Computed values

compound  space group  method  result  lab value
Bi4Se3S3  R3m  HSE06+D3  theoretical minimum direct band gap 0.70 eV; theoretical density 7.45 g/cm³; energy relative to the most stable decomposition products 16 meV atom⁻¹  -
HgTeSe2  C2/m  HSE06+D3  theoretical minimum direct band gap 1.07 eV; theoretical density 7.79 g/cm³; energy relative to the most stable decomposition products 16 meV atom⁻¹  -
defect chalcopyrite CdAl2Se4  I-4  HSE06 hybrid DFT  theoretical minimum direct band gap 3.13 eV  band gap 3.07 eV (single crystal, 85 K, transmittance and reflectance)
Zn3Te2Se  Cc  HSE06 hybrid DFT  theoretical minimum direct band gap 2.16 eV  -
CsKTe  P4/nmm  HSE06+D3  theoretical minimum direct band gap 2.96 eV; theoretical density 3.79 g/cm³; energy relative to the most stable decomposition products 25 meV atom⁻¹  -
alpha-AgGaO2  -  HSE06 hybrid DFT  theoretical minimum direct band gap 3.42 eV  AgGaO2 (β, Pna21): band gap 2.1 eV
Mg2CdZnO4  I-42m  HSE06 hybrid DFT  theoretical minimum direct band gap 2.99 eV; theoretical fundamental gap including spin–orbit effects 2.99 eV  -
PbS  Pnma  HSE06+D3  theoretical minimum direct band gap 1.70 eV; theoretical density 7.97 g/cm³; energy relative to the most stable decomposition products 13 meV atom⁻¹  PbS (cubic, Fm-3m): density 7.5 g/cm³; PbS (rocksalt, Fm-3m): smallest direct gap 0.41 eV (300 K, direct)
beta-Na2S2  P63/mmc  HSE06 hybrid DFT  theoretical minimum direct band gap 2.35 eV  -
NaBaSbS3  P21/c  HSE06 hybrid DFT  theoretical minimum direct band gap 2.77 eV; theoretical fundamental gap including spin–orbit effects 2.72 eV  -
MgZrF6  P312  HSE06 hybrid DFT  theoretical minimum direct band gap 8.84 eV  -
K2NaInSb2  Cmce  HSE06 hybrid DFT  theoretical minimum direct band gap 1.27 eV; theoretical fundamental gap including spin–orbit effects 1.09 eV  -
ZrVO4  C2/c  r²SCAN+U  theoretical minimum direct band gap 1.06 eV  -
CdAs2  I4122  HSE06 hybrid DFT  theoretical minimum direct band gap 1.50 eV  -
orthorhombic InS  Pnnm  HSE06 hybrid DFT  theoretical minimum direct band gap 2.42 eV; theoretical fundamental gap including spin–orbit effects 1.81 eV  smallest direct gap 2.58 eV (orthorhombic, single crystal, 10 K, optical absorption), band gap 2.07 eV (β, orthorhombic, indirect)
LiTiF5  C2/c  r²SCAN+U  theoretical minimum direct band gap 4.89 eV  -